According to PBEsol+SOC, MnRh (Pm-3m) has a net moment of 2.04 μB/atom.

At the HSE06 hybrid DFT level, VWO5 (Amm2) shows a net moment of 0.14 μB/atom.

At the sX-LDA level, Sr2MnO2Cl2 (I4/mmm) shows a net moment of 0.71 μB/atom.

At the r2SCAN+rVV10 level, MoSbF6 (R-3) shows a net moment of 0.38 μB/atom.

At the HSE12s level, Eu2Cu2In (Immm) shows a net moment of 2.89 μB/atom.

According to DFT-LDA, Heusler MnFe2Si (-1.5% uniaxial strain along [001]) has a net moment of 0.75 μB/atom. Measurements on unstrained MnFe2Si (Fm-3m) find a saturation moment per atom of 0.65 μB (magnetization).

At the r2SCAN+rVV10 level, TiVCo2P2 (P-4m2) shows a net moment of 0.17 μB/atom.

At the HSE12s level, MnGaGe (P4/nmm) shows a net moment of 1.39 μB/atom. Measurements on it find a saturation moment per atom of 0.553 μB (Cu2Sb type).

At the DFT (PBEsol) level, CuMnAs (P4/nmm) (remark: not the ground state) shows a net moment of 0.93 μB/atom.

At the optB88-vdW level, HfCo3Zn2 (P4/mmm) shows a net moment of 0.00 μB/atom.

At the r2SCAN+rVV10 level, MnNi7 (Fm-3m) (-0.75% biaxial strain in the (001) plane) shows a net moment of 1.05 μB/atom.

According to HSE06 hybrid DFT, Au2CrO2 (P-3m1) (+1% biaxial strain in the (0001) plane, other dimensions held) (remark: doubtful: the k-mesh, or the interpolation on it, may be too coarse) has a net moment of 0.59 μB/atom.

At the r2SCAN+rVV10 level, Fe2Co (P-3m1) (-1.5% biaxial strain in the (0001) plane) shows a net moment of 2.39 μB/atom.

According to r2SCAN meta-GGA, LiRuF6 (P312) (+2.4% biaxial strain in the (0001) plane) has a net moment of 0.38 μB/atom.

At the DFT (PBEsol) level, TiVCo2Bi2 (P-4m2) shows a net moment of 0.17 μB/atom.

According to HSE06 hybrid DFT, Hf3MoZr2C2N4 (Amm2) has a net moment of 0.12 μB/atom.

At the SCAN+rVV10 level, CsVI3 (P6_3/mmc) (remark: not the ground state) shows a net moment of 0.60 μB/atom.

According to OFR2, Zr2VFe3 (R-3m) (at 16 GPa) has a net moment of 0.27 μB/atom.

According to r2SCAN+SOC, Ti2CoPb (F-43m) has a net moment of 0.75 μB/atom.

According to HSE06 hybrid DFT, L12-ordered CrPt3 (+1.5% biaxial strain in the (001) plane) has a net moment of 0.75 μB/atom. Experimentally, unstrained CrPt3 (Cu3Au type, Pm-3m) has a saturation moment per atom of 0.545 μB (0 K, ordered state).

According to DFT (PBEsol), Ti3ReAu2 (P4/mmm) has a net moment of 0.14 μB/atom.

According to DFT-LDA, YbNi4Zn (F-43m) (on the lattice of YbNi4Au) (remark: doubtful; 4f moments left out) has a net moment of 0.00 μB/atom.

At the r2SCAN-L level, V3NbC2N2 (Pmm2) shows a net moment of 0.12 μB/atom.

At the PBEsol+SOC level, SrCaMn4P4 (Cmmm) shows a net moment of 0.48 μB/atom.